DFT results

Q: What does GGA-PBEsol give for ordered Mn3Al0.25Ga0.75 [Im-3m]?
A: The volume is 11.5 Å³/atom.

Q: What does GGA-PBEsol give for CaZnCdTeO6 [R3]?
A: The static dielectric constant is 16.7.

Q: What does optB88-vdW give for Mg5Zn4Al4 [P-1]?
A: The density of states within about 0.4 eV of the Fermi level is 0.386 states/eV per atom.

Task: estimate the optB88-vdW result for the (11-20) surface of Ni2CuAl4 [R-3m] (6.1 Å film).
Answer: density of states within about 0.2 eV of the Fermi level 0.433 states/eV per atom

Task: estimate the r²SCAN+SOC result for a neutral Cu-on-In antisite (Cu_In) (10-fold site) in CaCu4In8 [C2/m] (26-atom cell, chemical potentials of the pure elements) (remark: doubtful: it includes the strain energy of another functional's geometry).
Answer: formation energy -0.36 eV

Q: What does SevenNet-0 (machine-learned potential) give for neutral C in an interstitial position (C_i) in TiFe3Al2 [P4/mmm] (24-atom cell, chemical potentials of the pure elements)?
A: The formation energy is 0.82 eV.

Task: estimate the GGA-PBEsol result for MgTi4S8 [R-3m].
Answer: density of states within about 0.4 eV of the Fermi level 0.434 states/eV per atom

Task: estimate the HSE result for the (110) facet of Sc8PdCu2 [C2/m] (slab thickness = 13.4 Å).
Answer: work function 3.06 eV

Q: What does r²SCAN+D3(BJ) give for a 2D form of WMo2S3Te3 [Cm] (1 layer thick)?
A: The hole mass (harmonic mean over directions) is 3.909 m_e.

Q: What does r²SCAN+SOC give for the (101) surface of MgAu5Cu4 [P4/mmm] (12.4 Å film)?
A: The density of states within about 0.2 eV of the Fermi level is 0.321 states/eV per atom.

Q: What does GGA-PBEsol give for ordered Sr0.25Ca0.75PdAg [Pmm2]?
A: The bulk modulus is 85 GPa.

Task: estimate the LDA result for the (110) surface of Y5RhAu4 [P4/mmm] (9.9 Å film) (remark: doubtful).
Answer: density of states within about 0.2 eV of the Fermi level 0.754 states/eV per atom

Task: estimate the GGA-PBEsol result for the neutral In vacancy (V_In) (next to 1 In, 2 S and 1 Se) in ordered In0.75Ga0.25Se0.25S0.75 [Pm] (supercell size: 32 atoms) (remark: doubtful: it relaxed to a cell whose proportions differ from the given one's by over 8%).
Answer: net spin moment of the cell 0.231 μB and largest spin moment on one atom 0.063 μB

Task: estimate the N12 result for the (010) facet of Zr4BTe4 [C2/m] (slab thickness = 5.6 Å).
Answer: work function 3.73 eV

Task: estimate the HSE result for neutral F in an interstitial position (F_i) in Na3Ba3PBi2 [P31m] (supercell size: 27 atoms).
Answer: computed widest gap near the Fermi level 0.978 eV and computed gap between filled and empty levels 0.000 eV

Q: What does HSE give for the (100) facet of PtIn5 [I4/mcm] (slab thickness = 10.5 Å)?
A: The density of states within about 0.2 eV of the Fermi level is 0.393 states/eV per atom.

Task: estimate the GGA-PBEsol result for Ge on the Bi site (Ge_Bi) in Ca4BiTe2I [I4/mmm] (1-in-4 replacement) (remark: doubtful).
Answer: net spin moment of the cell 0.248 μB and largest spin moment on one atom 0.082 μB

Task: estimate the LDA result for the (100) facet of Ag3Al [C2/m] (slab thickness = 8.0 Å) (remark: doubtful: the cells may differ in a second way, such as a distortion that only some of them made, so their differences needn't come from the stated change).
Answer: density of states within about 0.2 eV of the Fermi level 0.341 states/eV per atom

Q: What does EAM (force field) give for FeNi2 [I4/mmm]?
A: The volume is 10.5 Å³/atom.

Experiment gives SmSeO3Cl (Pnma) a = 7.3, b = 7.079, c = 8.956 Å (on the paper's own axes).
Q: What does GGA-PBEsol give for SmSeO3Cl [Pnma]?
A: The lattice constant a is 7.210 Å, the lattice constant b is 7.103 Å, the lattice constant c is 8.940 Å, the density is 4.538 g/cm³, the mean distance to the nearest neighbour is 1.974 Å and the shortest distance between two atoms is 1.690 Å.

Task: estimate the r²SCAN result for the (100) surface of Sr2CuOsO6 [I4/m] (5.3 Å film).
Answer: electron affinity 3.91 eV

Task: estimate the r²SCAN result for Pd2NiPt3Si4 [Amm2].
Answer: mean distance from Pt to its 13 nearest neighbours 2.769 Å

Q: What does PBEsol+DMFT give for Hf substituting for Al (12-fold site) in Fe5Al8 [I-43m] (1 in 16)?
A: The largest lasting moment of a d shell in the paramagnet is 1.255 μB and the largest instantaneous moment of a d shell is 2.048 μB.

Task: estimate the PET-MAD-S 1.6 (machine-learned potential) result for a neutral Nb-on-Zr antisite (Nb_Zr) (site 1 of 3) in Zr3NbAl2C2 [P3m1] (32-atom cell, chemical potentials of the pure elements).
Answer: formation energy 0.38 eV